1. C4O2N4S2 (C2/m, #12): r²SCAN+D4 cell volume per atom 14.9 Å3/atom
2. LiYSiSe4 (Ama2): r²SCAN+rVV10 cell volume per atom 23.1 Å3/atom
3. MgMnIr2 (Fm-3m): DFT-r2SCAN cell volume per atom 14.1 Å3/atom
4. BiMg2O6P (Cmcm, #63): DFT-r2SCAN cell volume per atom 12.3 Å3/atom; vs measured: BiMg2O6P (Pnma): volume = 12.25 Å³/atom (diffraction)